DFT results

mercuric oxide (space group Pccn, no. 56) / r²SCAN+rVV10 / atomic volume 16.6 Å^3/atom [measured: HgO (Imm2): volume 16.13 Å³/atom (diffraction)]